| formula | symmetry | case | functional | remark | result | experiment |
|---|---|---|---|---|---|---|
| Ti6AlGa2N3 | C2/m | C2/m order with 67% unlike pairs | r2SCAN | - | unit-cell parameter a 5.169 Å; unit cell dimension b 8.954 Å; length of lattice vector c 6.960 Å; ρ 5.275 g/cm3; average nearest-neighbor distance 2.257 Å | - |
| Mg2CuF8 | C2/m | - | SevenNet-0 (machine-learned potential) | - | lowest zone-center optical phonon frequency (negative if imaginary) 48.11 1/cm | - |
| FeB-type HfSi | - | - | r2SCAN | - | cell volume per atom 16.9 Å3/atom | volume 16.97 Å³/atom (diffraction) |
| potassium bismuth ruthenium oxide KBiRu2O6 | P4/mmm, no. 123 | - | LAK | - | electronic DOS in a window of about ±0.2 eV centered on the Fermi energy 0.462 states/eV per atom | - |
| AgPO3 | R-3, no. 148 | - | PBEsol | doubtful | m_h* (harmonic average over directions) 1.499 m_0 | - |
| Pt-Co-Pd compound Pt3Co5Pd2 | P3m1, no. 156 | - | PET-OMat-S (machine-learned potential) | - | lowest zone-center optical phonon frequency (negative if imaginary) 29.51 1/cm | - |
| potassium titanium oxide K2Ti4O9 | C2/m, no. 12 | at 12 GPa | r2SCAN | - | cell volume per atom 11.7 Å3/atom | - |
| Co2SSe2 | R-3m | - | r2SCAN+rVV10 | doubtful: it includes the strain energy of another functional's geometry | E_f -0.29 eV per atom | - |
| Hf-Ru-Zn compound Hf4Ru5Zn | P4/mmm, no. 123 | - | PBEsol | - | cell volume per atom 15.9 Å3/atom | - |
| Ca-Ni-Ga-Al compound Ca2NiGa3Al4 | P-4m2, no. 115 | - | HSE06 | - | E_f -0.36 eV per atom | - |
| ordered TiPdGe0.5Si0.5 | Pmc2_1, no. 26 | - | PET-OMat-S (machine-learned potential) | without LO-TO splitting | top zone-centre optical mode 382 1/cm | - |
| U-Pd-Sn compound U2Pd2Sn | P4/mbm, no. 127 | - | PBEsol | - | net magnetization 0.86 μB/atom | - |
| Li2GeSe3 | Cc | - | r2SCAN | - | E_f -0.92 eV per atom | - |
| RhAgF6 | R-3 | - | SevenNet-0 (machine-learned potential) | doubtful: it relaxed to a cell whose proportions differ from the given one's by over 8% | E_f -1.36 eV per atom | - |
| orthorhombic Sb2O3 | Pccn, no. 56 | - | PBEsol | - | cell volume per atom 16.2 Å3/atom | volume 16.56 Å³/atom (diffraction) |
| Pb3Sn2HgS6 | C2/m | - | HSE06 | - | lowest zone-center optical phonon frequency (negative if imaginary) -57.21 1/cm | - |
| lithium niobium sulfide LiNbS3 | R-3, no. 148 | - | PBE0 | - | calculated E_g (direct) 2.498 eV | - |
| molybdenum oxide MoO2 | Fm-3m, no. 225 | - | r2SCAN | - | maximum site-projected spin moment 1.827 μ_B; E − E(Pa-3) -51.93 meV atom⁻¹ | - |
| C10H2F4O2Te | P-1, no. 2 | - | r2SCAN+D3(BJ) | - | conduction-band effective mass 1.10 m_0 | - |
| Ti2MoS2Se4 | P3m1, no. 156 | - | rev-vdW-DF2 | - | cell volume per atom 21.0 Å3/atom | - |
| Cr-Al compound CrAl | Pm-3m, no. 221 | - | r2SCAN-L | - | net magnetization 0.00 μB/atom | - |
| Hg5ZnSe5Te | P3 | +3% biaxial strain in the (0001) plane, other dimensions held | PBEsol | - | E(ε) − E(0) 15.99 meV atom⁻¹; average in-plane stress (tensile positive) 3.006 GPa | - |
| GeSe2 | I-42d, no. 122 | - | LDA | doubtful: it relaxed to a cell whose proportions differ from the given one's by over 8% | cell volume per atom 25.2 Å3/atom | - |
| aluminum cesium silver oxide Al2CsAgO4 | P-6m2, no. 187 | - | r2SCAN | - | cell volume per atom 13.1 Å3/atom | - |
| SrN6 | Fddd | - | r2SCAN | - | shear modulus (VRH average) 19.03 GPa; Hill Young's modulus E_H 49.74 GPa; polycrystalline Poisson's ratio ν (Hill average) 0.307; longitudinal sound speed in the polycrystalline material 4.999 km s⁻¹; transverse elastic wave velocity in the polycrystal 2.638 km s⁻¹ | - |
| barium titanium oxide Ba2Ti2O5 | Pmmm, no. 47 | - | MACE-MPA-0 (machine-learned potential) | - | compression modulus 128 GPa | - |
| ordered Ba0.5Ca0.5LiBi2 | Imma, no. 74 | - | vdW-DF2 | doubtful: it includes the strain energy of another functional's geometry | E_f -0.56 eV per atom | - |
| ordered Y3Ru2Zn0.5Cd0.5 | P4/mmm, no. 123 | - | r2SCAN | - | cell volume per atom 21.2 Å3/atom | - |
| V-Ir-Co compound VIr4Co3 | I4/mmm, no. 139 | - | PBEsol | - | transverse elastic wave velocity in the polycrystal 3.297 km s⁻¹; Debye temperature from elastic constants 469.9 K | - |
| chromium molybdenum carbide CrMoC2 | P-6m2, no. 187 | - | PBEsol | - | cell volume per atom 9.2 Å3/atom | - |
| Ni-Cu-Al compound NiCu4Al2 | I4mm, no. 107 | - | MACE-MPA-0 (machine-learned potential) | - | cell volume per atom 12.7 Å3/atom | - |
| Mn-Fe-Pt-Co compound MnFe5PtCo | Amm2, no. 38 | at 7.5 GPa | WC | - | net magnetization 2.11 μB/atom | - |